Calculated properties

Compound	Space group	System	Method	Result	observed
AuSbS$_{2}$	Pnma	under 3 GPa pressure	HSE06	calculated bandgap energy 1.47 eV	-
Ba$_{3}$Cu$_{2}$P$_{4}$	C2/m	lattice fixed to that of Ba$_{3}$Ag$_{2}$P$_{4}$	optB88-vdW	calculated bandgap energy 0.00 eV	-
L21 FeCo$_{2}$Ga	-	+1.6% (001) biaxial strain	PBEsol	average volume per atom 11.3 A^3/atom	unstrained FeCo2Ga (Fm-3m): volume 11.80 Å³/atom (diffraction)
WNb$_{2}$S$_{4}$Se$_{2}$	P3m1	-	rev-vdW-DF2	formation energy per atom -0.99 eV atom⁻¹	-